Calculated properties

formula  symmetry  system  functional  remark  result  measured
TiPt<sub>6</sub>Si<sub>4</sub>  P-6m2, #187  -  HSE06  without LO-TO splitting  highest zone-center phonon frequency 480 cm-1  -
ZrIrCuIn  F-43m, #216  -  PET-MAD-S 1.6 (machine-learned potential)  -  longitudinal speed of sound in a polycrystal 4.209 km/s; transverse speed of sound in a polycrystal 1.944 km/s; elastic Debye temperature 254.2 K  -
ZrIr<sub>2</sub>Ga  I4/mmm, #139  -  MS1  -  density of states within about 0.2 eV of the Fermi level 0.248 states/eV per atom; mean Fermi velocity 8.294 10⁵ m/s  -
Y2Ni2Ga  Immm  +1.5% biaxial strain in the (001) plane  r2SCAN+rVV10  -  density of states within about 0.2 eV of the Fermi level 0.615 states/eV per atom; energy relative to the unstrained cell 4.035 meV/atom; mean in-plane stress, positive in tension 2.312 GPa  -
AlLaAgIn  F-43m, #216  -  PBEsol  -  density 7.072 g/cm³; mean distance to the nearest neighbour 3.094 Å; lattice constant a 7.146 Å; mean distance from the Al site to its 8 nearest neighbours 3.094 Å  -
Sc<sub>2</sub>Y<sub>3</sub>AlN<sub>6</sub>  Cmmm, #65  -  r2SCAN  -  hole mass (harmonic mean over directions) 0.386 m_e  -
cubic caesium cadmium chloride  Pm-3m, #221  -  HSE06  -  theoretical smallest direct gap 3.856 eV  CsCdCl3 (P63/mmc): optical gap = 4.75 eV (optical absorption)
Ta2Cu  I4/mcm  -  r2SCAN  -  resistivity from phonons at 300 K (in the basal plane) 42.90 μΩ cm; resistivity from phonons at 300 K (along c) 35.24 μΩ cm; electron-phonon coupling constant λ 0.453; electrons' mean free path at 300 K 3.917 nm  -
Pt6AuSb  Fm-3m  -  r2SCAN+D3(BJ)  -  formation energy -0.10 eV/atom  -
ZnGa<sub>4</sub>P<sub>4</sub>S  R3m, #160  +1.5% biaxial strain in the (11-20) plane  HSE06  -  theoretical band gap 2.18 eV  -
Hf3V2In  Cmmm  -  PBEsol  without LO-TO splitting  highest zone-center phonon frequency 199 cm-1  -
Cd2Si2As3N  C2  -  HSE06  doubtful: it includes the strain energy of another functional's geometry  formation energy -0.20 eV/atom  -